## Sb4Te3 in C2/m, Pb substituting for Sb (site 4 of 4), 1 in 24
BEEF-vdW results
calculated energy separation between the highest filled and lowest empty states: 0.000 eV

## Co4Al5Si in C2/m
r²SCAN results
average volume per atom: 13 Å³/atom

## Y3PS2 in P-3m1
GGA-PBEsol results
N(E) within ~0.2 eV of EF: 0.360 states/eV per atom
GH: 58.79 GPa
modulus of elasticity (Hill average): 147.2 GPa
c11: 173.9 GPa
c12: 50.87 GPa
c13: 73.41 GPa

## Zn4La in Cmcm, (110) facet, 10.6 Å thick
r²SCAN results
surface energy σ: 1.0 J/m^2

## BaCaZnIn in F-43m
GGA-PBEsol results
unit-cell parameter a: 7.848 angstrom
mass density: 4.914 g cm⁻³
average distance from each atom to its closest neighbor: 3.398 angstrom
minimum atomic pair distance r_min: 3.398 angstrom

## La3IrNi2Sn3 in P-62m, (10-10) surface, 19.2 Å film
MACE-MPA-0 (machine-learned potential) results
surface energy σ: 1.0 J/m^2

## In4GaN5 in I-4
HSE results
calculated widest DOS gap near the Fermi level EF: 0.896 eV
calculated energy separation between the highest filled and lowest empty states: 0.896 eV
measured: Ga0.2In0.8N (alloy, P63mc): band gap 0.98 eV (film, 10 K, photoluminescence)

## BiGdO4 in P21/c, (001) facet, 11.6 Å thick
GGA-PBEsol results
net magnetization: 1.2 Bohr magnetons per atom

## Pd2Ge3 in Pnma, Co substituting for Pd (6-fold site), 6.25% Co
r2SCAN+rVV10 results
N(E) within ~0.4 eV of EF: 0.259 states/eV per atom

## BaY2O4 in Fd-3m
HSE results
unit-cell parameter a: 9.933 angstrom
mass density: 5.139 g cm⁻³
average distance from each atom to its closest neighbor: 2.327 angstrom
average bond length from Ba to its 4 closest atoms: 2.502 angstrom

## WNiO4 in P21/c, (010) facet, 4.7 Å thick
r²SCAN results
maximum atom-resolved spin moment: 1.673 Bohr magnetons

## Al6IrCo5Ta4 in Fmm2
SOGGA results
remark: doubtful: it includes the strain energy of another functional's geometry
formation energy from the elements: -0.2 eV per atom

## B3P2As in Pmm2, substitutional Be impurity at the B site (site 2 of 4), substituted fraction x = 1/12
GGA-PBEsol results
substitutional energy: 1.0 eV

## Sc3FeSi3 in C2/m, Ni substituting for Fe, 1 in 6
mBEEF results
N(E) within ~0.4 eV of EF: 0.566 states/eV per atom

## Al3Fe4Ta in P4/mmm, neutral Ta antisite on the Al site (next to 5 Al, 8 Fe and 1 Ta), supercell of 32 atoms
r2SCAN+rVV10 results
remark: doubtful: the cells may be in different spin or electronic states, so their differences needn't come from the stated change
N(E) within ~0.4 eV of EF: 0.591 states/eV per atom
spin polarisation of the electronic states near the Fermi level: -32.03 %
cell spin magnetic moment: 13.66 Bohr magnetons

## Nb2HfP in Cmcm, substitutional Ti impurity at the Hf site, substituted fraction x = 1/6
r2SCAN+SOC results
substitutional energy: 0.4 eV

## MoNi3 in P63/mmc
HSE results
N(E) within ~0.2 eV of EF: 0.677 states/eV per atom

## Fe2MgO4 in P2/m, substitutional Mn impurity at the Fe site, substituted fraction x = 1/8
revPBE0 results
cell spin magnetic moment: 1 Bohr magnetons
maximum atom-resolved spin moment: 3.997 Bohr magnetons

## Al2Ag2Co in I4mm, substitutional Ga impurity at the Al site (12-fold site), substituted fraction x = 1/10
PBEsol+DMFT results
highest long-lived on-site d-electron moment in the paramagnetic (PM) phase: 0.434 Bohr magnetons
highest instantaneous on-site magnetic moment of the d electrons: 1.409 Bohr magnetons

## Au3Lu in Pmmn, (100) facet, 7.4 Å thick
HISS+SOC results
remark: doubtful: it includes the strain energy of another functional's geometry
surface energy σ: 1.1 J/m^2

## Rb2MgCl2I2 in I4/mmm
GGA-PBEsol results
remark: without LO-TO splitting
top zone-centre optical mode: 220 cm⁻¹

## RhPt3 in P4/mmm
r²SCAN results
N(E) within ~0.2 eV of EF: 1.758 states/eV per atom
average Fermi velocity: 3.395 10⁵ m/s

## Al6P5As in C2
r2SCAN+D3(BJ)-ATM results
hole conductivity effective mass (directional harmonic mean): 0.349 m_e

## In8Co in P31m, neutral vacancy on the In sublattice (next to 9 In), supercell of 27 atoms
r2SCAN+rVV10 results
N(E) within ~0.4 eV of EF: 0.546 states/eV per atom